[PET-OMat-S (machine-learned potential)] La3Fe6Si2Ge (space group C2/m): Hill shear modulus = 37.81 GPa, Young's modulus E in the Hill approximation = 99.73 GPa, maximum zone-centre vibrational frequency of the computational cell = 390.4 1/cm, mixing energy relative to LaFe2Si and LaFe2Ge in the R-3m structure = 0.426 meV per atom, VRH Poisson's ratio = 0.319, vL (polycrystal) = 4.673 km/s
[HSE] 6H-silicon carbide (space group P63mc): V/N = 10 Å^3/atom [lab value: volume 10.36 Å³/atom (6-layer polytype, diffraction)]
[GGA-PBEsol] Sr3CaH8 (space group I4/mmm) (remark: without LO-TO splitting): top zone-centre optical mode = 1021 1/cm
[GGA-PBEsol] Ti6CuTe2 (space group P-62m) (remark: doubtful: the average over energy may be far from the value at the Fermi level itself, and can even change the other way): density of states within about 0.2 eV of the Fermi energy = 0.706 states/eV per atom
[PBEsol+DMFT] orthorhombic dicobalt nitride (space group Pnnm), under +1.8% shear between [001] and [100]: largest paramagnetic-state d-shell local moment at long times = 0.285 Bohr magnetons, maximum instantaneous local moment of a d shell = 1.544 Bohr magnetons, quasiparticle mass enhancement factor m*/mb = 1.622
[v2-sregTM] tetragonal intermetallic Mn2FeAl3 (space group P4/mmm), under +2.25% shear between [001] and [110]: density of states within about 0.2 eV of the Fermi energy = 0.582 states/eV per atom, spin polarization near EF = -52.62 %, largest local spin magnetic moment μ_spin = 2.083 Bohr magnetons
[MACE-MPA-0 (machine-learned potential)] Mg2CdZnO4 (space group P-4m2), +1% biaxial strain in the (001) plane: energy relative to the unstrained structure = 0.722 meV per atom, ⟨σ∥⟩ (tension positive) = 0.865 GPa
[MACE-MPA-0 (machine-learned potential)] tetragonal magnesium rhodium nickel carbide (MgRh2NiC) (space group P4/mmm): second-order elastic constant C44 = 54.21 GPa, VRH Poisson's ratio = 0.317, vL (polycrystal) = 5.748 km/s, transverse elastic wave velocity in the polycrystal = 2.979 km/s, elastic-constant Debye temperature TD = 428.3 K